Computed values

In the lab, unstrained AlN (P63mc) shows a volume of 10.43 Å³/atom (diffraction). r²SCAN gives B1 aluminum nitride (-1.5% biaxial strain in the (111) plane) a volume of 8 Å³ per atom.
DFT-LDA predicts that Nb3W5 in Im-3m has a bulk modulus of 279 GPa.
rMS-RPBEl gives CuSiSO2 in Pmc21 (remark: doubtful: the k-mesh, or the interpolation on it, may be too coarse) a largest spin moment on one atom of 0.262 μB.
GLLB-SC gives L21 TaFe2Al (at 4 GPa) a computed smallest direct gap of 0.853 eV.
DFT-LDA gives VAuGa in P-62m (on the lattice of VIrGa) a net magnetic moment of 0.0 μB per atom.
PBE0-1/3 gives ordered Cs0.5Rb1.5KTlTe2 in Pm a lowest optical phonon at the zone centre (negative if imaginary) of 13.06 cm⁻¹.
r²SCAN predicts that AuPd2Al4 in Cmmm has a formation energy of -0.6 eV per atom.
r²SCAN predicts that Hf4N3 in I4/mmm has a density of states within about 0.2 eV of the Fermi level of 0.423 states/eV per atom.
r²SCAN gives CuMgAs in P63mc a density of 4.621 g/cm³, a mean distance to the nearest neighbour of 2.469 Å, a lattice constant a of 4.165 Å, a lattice constant c of 7.787 Å and a mean distance from the Mg site to its 7 nearest neighbours of 2.714 Å.
MACE-MPA-0 (machine-learned potential) predicts that MgAg4Sn in F-43m (on the lattice of MgCu4Sn) has a lowest optical phonon at the zone centre (negative if imaginary) of -100.0 cm⁻¹.
GFN1-xTB (tight binding) gives platinum monosulfide (PtS) in P42/mmc (+0.75% shear strain between [001] and [100]) (remark: doubtful: it relaxed to a cell whose proportions differ from the given one's by over 8%) an energy relative to the unstrained cell of 0.058 meV/atom and a shear stress of 0.129 GPa.
r²SCAN gives TaRh2B4 in Immm (-0.75% uniaxial strain along [001]) (remark: without LO-TO splitting) a highest zone-center phonon frequency of 760 cm⁻¹.